DFT results

HSE06@PBE gives a nanosheet of ordered ZrNCl₀.₅Br₀.₅ a theoretical energy band gap of 3.0 eV. DFT (PBE) gives CsAuBr3 (C2/m) (on the lattice of RbAuBr3) a mean nearest-neighbor separation of 2.728 angstrom and an average distance from the Cs site to its 9 nearest neighbors of 3.795 angstrom. PET-OMat-S (machine-learned potential) predicts that a nanosheet of germanium(II) selenide (GeSe) (+0.75% biaxial strain in its plane) has a lowest optical phonon frequency at Γ (imaginary shown as negative) of 68.49 1/cm. DFT-LDA predicts that Co₃Fe₄Pt (Im3̄m) has a net magnetic moment μ of 2.1 μ_B/atom. DFT-LDA gives ordered Sn₀.₂₅Ge₀.₇₅ (P3̄m1) (+0.8% biaxial strain in the (0001) plane) (remark: without LO-TO splitting) a highest Γ-point phonon frequency of 276 1/cm. GW (G0W0 from PBE) gives zincblende zinc monosulfide (+1.5% uniaxial strain along [111]) a theoretical energy band gap of 3.3 eV. As measured, unstrained ZnS (F-43m) has a band gap of 3.7 eV (295 K, optical transmission). MACE-MPA-0 (machine-learned potential) gives B₂Mg₃Se₆ (Pnnm) a lowest optical phonon frequency at Γ (imaginary shown as negative) of 48.42 1/cm. DFT (PBEsol) predicts that As₂In₆P₃Sb (P4̄m2) (at 2 GPa) has a (V − V0)/V0 of -3.151 %.